DFT results

1. europium dicarbide [I4/mmm]: hybrid DFT (HSE06) calculated bandgap 0.00 eV
2. SrCaNi3 [P3m1]: hybrid DFT (HSE06) calculated bandgap 0.00 eV
3. NaTmS2O8 [P21/m], (010) surface, 6.9 Å film: HISS calculated bandgap 5.74 eV
4. ordered Nb0.5Ta1.5C [C2/m]: TPSS calculated bandgap 0.00 eV
5. SrMgGaGe2(100) slab [I-4m2], 4.3 Å film: HSE12s calculated bandgap 0.00 eV
6. AgGaP2Se6 [P-31c], sheet, 2 layers: rev-vdW-DF2 calculated bandgap 0.66 eV; vs experiment: bulk AgGaP2Se6 (α, orthorhombic, Pbca): band gap = 2.6 eV
7. disilicon carbide(100) slab [I-4m2], 9.7 Å film: r2SCAN+rVV10 calculated bandgap 0.00 eV
8. Nb3VAs4Te4 [C2]: hybrid DFT (HSE06) calculated bandgap 0.00 eV
9. BaMo3Te3(0001) slab [P63/m], 6.8 Å film: DFT (PBEsol) calculated bandgap 0.00 eV
10. Cs2SrSn2Se4(010) slab [C2/m], 8.5 Å film: HISS (remark: doubtful: the cells may differ in a second way, such as a distortion that only some of them made, so their differences needn't come from the stated change) calculated bandgap 2.09 eV
11. Fe5Co [P2/m]: DFT (PBEsol) calculated bandgap 0.00 eV
12. Mg5TiIr6 [Immm], (001) surface, 6.5 Å film: HISS calculated bandgap 0.00 eV
13. Ga-III [I4/mmm], (110) surface, 10.0 Å film: hybrid DFT (HSE06) calculated bandgap 0.00 eV; vs experiment: bulk Ga (Cmce): band gap = 0 eV (a metal, no gap)
14. WReS4 [Pmmn], freestanding sheet, 1 layer: vdW-DF3-opt2 calculated bandgap 0.00 eV
15. Pd2Au5Ag2(100) slab [C2/m], 8.5 Å film: DFT (PBEsol) calculated bandgap 0.00 eV
16. ordered PtS1.5Se0.5 [C2/m], freestanding sheet, 1 layer: rev-vdW-DF2 calculated bandgap 1.52 eV
17. MgZn2Se3(100) slab [I-4m2], 6.1 Å film: r2SCAN+D3(BJ) calculated bandgap 2.56 eV
18. Ta2S3(110) slab [P21/m], 5.7 Å film: HSE03 calculated bandgap 0.20 eV
19. TeSe5(100) slab [C2], 21.1 Å film: HSE06@PBE calculated bandgap 0.90 eV
20. YZrP2 [R-3m], (11-20) surface, 13.3 Å film: hybrid DFT (HSE06) calculated bandgap 0.00 eV
21. wurtzite-derived beryllium silicon nitride(100) slab, 5.0 Å film: BEEF-vdW calculated bandgap 2.91 eV
22. Ir2CoAl4 [R-3m]: r2SCAN+rVV10 calculated bandgap 0.00 eV
23. CuSbSTe [C2/m]: r2SCAN+D3(BJ) calculated bandgap 0.51 eV
24. RhNiCu2(100) slab [I-4m2], 3.6 Å film: hybrid DFT (HSE06) calculated bandgap 0.00 eV
25. Ta4NbC4 [I4/m], (001) surface, 6.7 Å film: HISS+SOC calculated bandgap 0.00 eV
26. YHfNi2Al4(010) slab [Amm2], 4.1 Å film: hybrid DFT (HSE06) calculated bandgap 0.00 eV
27. Cs3Rb2I5 [C2/m], (100) surface, 22.9 Å film: mBEEF calculated bandgap 3.50 eV
28. Rb3LaCl6(010) slab [C2/m], 8.0 Å film: hybrid DFT (HSE06) calculated bandgap 6.02 eV
29. WC-type hafnium monosulfide(11-20) slab [P-6m2], 11.7 Å film: hybrid DFT (HSE06) calculated bandgap 0.00 eV
30. Ba2Sr2RhAu [P-4m2]: HSEsol calculated bandgap 0.00 eV
31. K4CuAgSb2 [C2/m]: hybrid DFT (HSE06) calculated bandgap 1.73 eV
32. Hf4NbC2N3(010) slab [Cm], 9.0 Å film: HSE12s calculated bandgap 0.00 eV